Ga4NP2As (space group R3m)
functional: r²SCAN
remark: doubtful: it includes the strain energy of another functional's geometry
formation energy from the elements: -0.32 eV per atom

Th5Bi3 (space group P63/mcm)
functional: r²SCAN
formation energy from the elements: -0.52 eV per atom

Ga8Te2Se3S3 (space group P3m1)
functional: r2SCAN+rVV10
remark: doubtful: it includes the strain energy of another functional's geometry
formation energy from the elements: -0.61 eV per atom

GaB2N2Sb (space group P3m1)
functional: LAK
remark: doubtful: it includes the strain energy of another functional's geometry
formation energy from the elements: 0.36 eV per atom

HfPdGe (space group P4/nmm)
functional: PBEsol
formation energy from the elements: -0.36 eV per atom

Sr2TiRuO6 (space group P4/mmm)
functional: PBEsol
remark: doubtful: it includes the strain energy of another functional's geometry
formation energy from the elements: -2.60 eV per atom

Ca3Mn7BC (space group P-3m1)
functional: PBE
formation energy from the elements: 0.18 eV per atom

HfTaN2 (space group P-3m1)
functional: r²SCAN
formation energy from the elements: -1.22 eV per atom

Dy2Ni3Si6 (space group Cmmm)
functional: PBE
formation energy from the elements: -0.46 eV per atom

BaMg2S3 (space group Cmcm)
functional: PBEsol
formation energy from the elements: -1.48 eV per atom

CoNiCuAl3 (space group Amm2)
functional: PET-OMat-S (machine-learned potential)
formation energy from the elements: -0.49 eV per atom

Sn3Sb (space group Pmmm)
functional: PBEsol
formation energy from the elements: 0.00 eV per atom

Ga4TeSeS2 (space group P3m1)
functional: optB88-vdW
remark: doubtful: it includes the strain energy of another functional's geometry
formation energy from the elements: -0.58 eV per atom

Zn3S2Se (space group P3m1), 17% unlike-species pairs, P3m1 ordering
functional: r2SCAN+D3(BJ)
remark: doubtful: it includes the strain energy of another functional's geometry
formation energy from the elements: -0.96 eV per atom

Ge4SnC3 (space group P3m1)
functional: PBE
formation energy from the elements: 0.68 eV per atom

6H-SiC (space group P63mc), started as P63mc (form 2)
functional: PBEsol
formation energy from the elements: -0.27 eV per atom
expt.: formation enthalpy = -65.2 kJ/mol (6H, 298 K)

In2BSb3 (space group I-4m2)
functional: PBEsol
remark: doubtful: it includes the strain energy of another functional's geometry
formation energy from the elements: 0.30 eV per atom

InGaSc2N4 (space group P3m1), P3m1 order with 10% unlike pairs
functional: RPBE
remark: doubtful: it includes the strain energy of another functional's geometry
formation energy from the elements: -0.73 eV per atom

Li2PtH4 (space group I4/mmm)
functional: MACE-MPA-0 (machine-learned potential)
formation energy from the elements: -0.49 eV per atom

Pb13Si3 (space group P3m1)
functional: PBE
remark: doubtful: it includes the strain energy of another functional's geometry
formation energy from the elements: 0.41 eV per atom

Mg2Hg4S3Te3 (space group P3m1)
functional: PBEsol
formation energy from the elements: -0.48 eV per atom

CoPdB (space group Ima2)
functional: PET-OMat-S (machine-learned potential)
formation energy from the elements: -0.04 eV per atom

corundum-type titanium(III) oxide (space group R-3c)
functional: LDA
formation energy from the elements: -3.44 eV per atom
expt.: formation enthalpy = -1520.9 kJ/mol (β, 298 K)

PbSnI6 (space group R3)
functional: PBE+D3(BJ)
formation energy from the elements: -0.77 eV per atom

Al2SeTe2 (space group R-3m)
functional: LDA
remark: doubtful: it includes the strain energy of another functional's geometry
formation energy from the elements: -0.45 eV per atom

In4Ga2P3Sb3 (space group Cm)
functional: PBEsol
formation energy from the elements: -0.12 eV per atom

CaHfO2 (space group R3m)
functional: MACE-MPA-0 (machine-learned potential)
formation energy from the elements: -2.62 eV per atom

Bi2O2Se (bismuth oxyselenide) (space group I4/mmm)
functional: AM05
formation energy from the elements: -0.98 eV per atom
expt.: formation enthalpy = -438 kJ/mol (give or take 0.035, at 298 K, from decomposition pressures)

Al3N2As (space group Imm2)
functional: PBE+D4
formation energy from the elements: -0.94 eV per atom

SbGaN2 (space group P3m1)
functional: SevenNet-l3i5 (machine-learned potential)
remark: doubtful: it relaxed to a cell whose proportions differ from the given one's by over 8%
formation energy from the elements: 0.11 eV per atom

Y2Sc4GaN7 (space group R3m)
functional: PBE
formation energy from the elements: -1.53 eV per atom

GdPd3Ga2 (space group P6/mmm)
functional: PBE+U
formation energy from the elements: -0.73 eV per atom